Simulation summary

1. wurtzite InP in P63mc, no. 186, -1.6% strain applied along the [11-20] axis: HSE lattice parameter a 4.168 Å, cell parameter along the c axis 6.852 Å, mass per unit volume 4.749 g cm⁻³, ⟨d_NN⟩ 2.543 Å, min. In–1NN distance 2.543 Å, d_max from In to its first coordination shell 2.559 Å; vs expt.: InP (P63mc): a = 4.142, c = 6.801 Å (nanostructure, X-ray diffraction); unstrained InP (zincblende, F-43m): density = 4.783 g/cm³
2. LaYCo in Immm: PET-OMat-S (machine-learned potential) E_form -0.1 eV/atom